compound  symmetry  system  functional  average volume per atom [Å3/atom]  experiment
KMg<sub>4</sub>(PO<sub>4</sub>)<sub>3</sub>  Pnnm, orthorhombic  -  r²SCAN  12.1  -
PtAs  P63/mmc  -  r²SCAN  17.8  -
AlB2-type CaGa<sub>2</sub>  P6/mmm, hexagonal  -  r²SCAN  22.8  -
ordered Mg<sub>0.125</sub>Zn<sub>0.875</sub>O  P3m1, trigonal  -  r²SCAN  11.8  -
V<sub>40</sub>Si<sub>24</sub>O  C2/m, monoclinic  nonmagnetic calculation  r²SCAN  12.7  -
Tl<sub>3</sub>BiCl<sub>6</sub>  P4<sub>2</sub>/m, tetragonal  -  r2SCAN+rVV10  29.0  -
Ca16Zr15TiO48  P-1  -  r2SCAN0  12.6  -
post-perovskite calcium iridate  -  -  r²SCAN  11.3  volume 11.34 Å³/atom (diffraction)
SrMg<sub>2</sub>Ag<sub>4</sub>  I4/mmm, tetragonal  -  GGA-PBEsol  20.6  -
ScRu<sub>2</sub>Si  Fm-3m, cubic  -  r²SCAN  14.1  -
AuInSe<sub>2</sub>  R-3m, rhombohedral  -  r2SCAN+rVV10  27.1  -
TaBeB  P-6m2  -  r²SCAN  9.9  -
Ti24Mo8C24O  Pm  no spin  r²SCAN  11.1  -
Pb<sub>15</sub>RuTe<sub>24</sub>  P1, triclinic  -  r2SCAN+rVV10  33.3  -
lead aluminate  Ama2, orthorhombic  -  r²SCAN  14.2  volume 14.14 Å³/atom (diffraction)
Ca<sub>8</sub>Mo<sub>15</sub>O<sub>29</sub>(TeO<sub>3</sub>)  P1, triclinic  -  r2SCAN+U  13.7  -
Sc<sub>5</sub>Ir<sub>4</sub>Ge<sub>10</sub>  P4/mbm, tetragonal  -  r²SCAN  17.7  -
Ti<sub>3</sub>Hg<sub>3</sub>O  Fd-3m, cubic  -  r2SCAN+rVV10  16.6  -
La2Cu15Zn2  R-3m  -  r²SCAN  14.2  -
CeRhSb  Pnma, orthorhombic  -  r2SCAN+rVV10  22.2  volume 22.53 Å³/atom (293 K, diffraction)
ZnInON  Pca2<sub>1</sub>, orthorhombic  -  HSE  13.7  -
Sc<sub>5</sub>TiN<sub>4</sub>  C2/m, monoclinic  -  r²SCAN  13.5  -
Mg<sub>16</sub>Ge<sub>7</sub>Si<sub>8</sub>CN<sub>32</sub>  Cm, monoclinic  -  r2SCANh  10.8  -
YCr<sub>2</sub>Al<sub>20</sub>  Fd-3m, cubic  -  r²SCAN  16.1  -
cubic Ca<sub>3</sub>AsN  -  -  r²SCAN  21.2  Ca3AsN (Pnma): volume 21.59 Å³/atom (diffraction)
Sc5ZrCo4  P4/mmm  -  r²SCAN  17.2  -
Ti<sub>4</sub>SnO<sub>10</sub>  P-1, triclinic  -  r²SCAN  10.8  -
LaAgTiO<sub>4</sub>  P4/nmm, tetragonal  -  r²SCAN  13.3  volume 13.31 Å³/atom (diffraction)
rubidium dichromate  C2/c, monoclinic  -  r²SCAN  17.8  volume 17.69 Å³/atom (diffraction)
Ag<sub>8</sub>Zn<sub>16</sub>Al<sub>7</sub>BO<sub>32</sub>  I-42m, tetragonal  -  r2SCANh  11.8  -
Fr<sub>3</sub>As<sub>2</sub>Cl<sub>9</sub>  Pnma, orthorhombic  -  r2SCAN+rVV10  30.2  -
SmZn12  I4/mmm  -  r²SCAN  15.2  volume 15.98 Å³/atom (diffraction)